Simulation summary

CdMnTe2 in Cmmm, -2% biaxial strain in the (100) plane by PBE => volume 25.9 Å^3/atom
SnSSe in P2/m, +3% uniaxial strain along [001] by PBE+D3(BJ) => volume 24.3 Å^3/atom
tetragonal Ba<sub>2</sub>RuNbO<sub>6</sub> in P4/mmm, at 1.5 gigapascals by PBEsol => volume 12.9 Å^3/atom
orthorhombic ordered In<sub>0.5</sub>Al<sub>0.5</sub>N in Pna2<sub>1</sub> by MACE-MPA-0 (machine-learned potential) => volume 13.0 Å^3/atom
cubic PbTiO3 in Pm-3m, at 3 GPa by PW91 => volume 12.3 Å^3/atom [lab value: PbTiO3 (P4mm) at ambient pressure: volume = 12.66 Å³/atom (90 K, diffraction)]
monoclinic Ge<sub>2</sub>BiSb<sub>3</sub>Te<sub>8</sub> in Cm, at 4 gigapascals by rev-vdW-DF2 => volume 29.4 Å^3/atom
tetragonal Al<sub>2</sub>AsN in P4/mmm, uniaxial [100] strain of -3% by LDA => volume 13.1 Å^3/atom
trigonal HfSnS<sub>4</sub> in P-3m1, under biaxial strain of -1.2% in the (0001) plane by PBE+D3(BJ) => volume 21.7 Å^3/atom
rhombohedral C in R-3m by rev-vdW-DF2 => volume 8.9 Å^3/atom [lab value: C (Fd-3m): volume = 5.67 Å³/atom (323 K, diffraction)]
LuNbO4 in P2/c, +0.75% biaxial strain in the (001) plane by PBEsol => volume 11.8 Å^3/atom
hexagonal ordered Si<sub>0.5</sub>Ge<sub>0.5</sub> in P6<sub>3</sub>/mmc by LDA => volume 17.2 Å^3/atom
tetragonal MoO<sub>2</sub>Se in P4/mmm by PBEsol+U => volume 17.8 Å^3/atom